NiCr2O4 (I41/amd): calculated and measured properties

Lattice constant c: calculated: PBEsol 8.211 Å | experiment: 8.5 Å (diffraction)
Net moment: calculated: PBE+U 0.571 μB/atom; r2SCAN+U 0.143 μB/atom | experiment: 0.0429 μB/atom
Volume: calculated: r2SCAN+U 10.32 Å³/atom; PBE+U 10.68 Å³/atom | experiment: 10.22 Å³/atom (200 K, diffraction)
Lattice constant a: calculated: PBEsol 5.812 Å | experiment: 8.24 Å (tetragonally distorted spinel, pseudo-cubic face-centred cell axes); 5.81 Å (200 K, diffraction)
Bulk modulus: calculated: r2SCAN+U 192 GPa | experiment: 183 GPa (powder, 300 K, synchrotron XRD in helium-loaded diamond-anvil cell)